Computed values

crystal & space group & functional & result & experimental value \\
\hline
LiF & P6_3/mmc, hexagonal & HSE & E_form -3.02 eV per atom & LiF (Fm-3m): formation enthalpy = -616 kJ/mol, or -3.19 eV/atom (298.15 K) \\
Sc2Be3F12 & Pbcn, orthorhombic & PBE0 & E_form -3.78 eV per atom & - \\
Fe2O(AsO4) & I41/amd & r²SCAN & crystallographic density Dx 4.58 g/cm3; energy above the convex hull of competing phases 55 meV/atom; atomisation energy per atom 4.78 eV per atom; DOS at EF 0.12 per eV per atom & - \\
MoK2Cl6 & P4/mnc, tetragonal & r²SCAN+U+rVV10 & total magnetic moment per atom 0.00 μB/atom & - \\
CoMnB & Pmma, orthorhombic & r²SCAN & max. atomic moment 2.95 μB; magnetic polarization J 1.65 T; modulus of the electron spin polarization P(EF) 37 %; magnetic energy difference ΔE = E_other − EFM (lowest-energy other order) 65 meV per magnetic atom & - \\
Li5Yb2SnBi2 & I4mm & r²SCAN+rVV10 & E_form -0.70 eV per atom & - \\
RhSb & P6_3/mmc, hexagonal & r²SCAN & crystallographic density Dx 9.74 g/cm3; energy above the convex hull of competing phases 8 meV/atom; atomisation energy per atom 4.51 eV per atom; DOS at EF 0.43 per eV per atom & RhSb (Pnma): density = 10.27 g/cm³ (X-ray) \\
LiGeCl3 & P6_3, hexagonal & DD-RSH-CAM with spin-orbit coupling & calculated smallest vertical gap relative to the band gap Eg, both from DD-RSH-CAM 0.25 eV & - \\
C14 Os2Yb & - & r²SCAN & G 53 GPa; modulus of elasticity in tension 148 GPa & - \\
U4Rb3O12 & P4mm, tetragonal & r²SCAN+U & crystallographic density Dx 7.32 g/cm3; energy above the convex hull of competing phases 30 meV/atom & - \\
CdAuHo & P-62m, hexagonal & r²SCAN & E_form -0.74 eV per atom & - \\
NbGdN2S & Cmcm, orthorhombic & GGA-PBE & E_form -1.36 eV per atom & - \\
ordered Na0.5Li0.5MgH3 & Pmc2_1, orthorhombic & r²SCAN & crystallographic density Dx 1.38 g/cm3; energy above the convex hull of competing phases 24 meV/atom; atomisation energy per atom 2.31 eV per atom & - \\
InGaTe2 & Cm & r²SCAN & crystallographic density Dx 5.28 g/cm3; energy above the convex hull of competing phases 12 meV/atom; atomisation energy per atom 2.89 eV per atom & - \\
Sr2CrSbO6 & C2/m & r²SCAN & crystallographic density Dx 6.04 g/cm3; energy above the convex hull of competing phases -34 meV/atom; atomisation energy per atom 5.23 eV per atom & - \\
NaGaGeSe4 & I-4 & HSEsol & calculated energy band gap 3.03 eV & - \\
GeTa4Te4 & Ibam, orthorhombic & r²SCAN+rVV10 & V/N 26.7 Å³ per atom & - \\
Ga3In4Ni3 & Im-3m, cubic & r²SCAN & calculated energy band gap 0.00 eV & - \\
Ga5Pd & I4/mcm, tetragonal & GGA-PBE & total magnetic moment per atom 0.00 μB/atom & - \\
SmNi2Zn & Pmma & GGA-PBE & V/N 16.9 Å³ per atom & - \\
Pd5SmAs & P4/mmm, tetragonal & GGA-PBE & crystallographic density Dx 10.18 g/cm3; energy above the convex hull of competing phases -19 meV/atom; DOS at EF 0.40 per eV per atom & - \\
VRa2Si2O7Br & P4bm, tetragonal & r²SCAN+U & E_form -3.00 eV per atom & - \\
Na3LiBe2F8 & P-3m1 & r²SCAN & E_form -3.25 eV per atom & - \\
NiSbSe & P2_13, cubic & r²SCAN & V/N 18.9 Å³ per atom & volume = 18.79 Å³/atom (diffraction) \\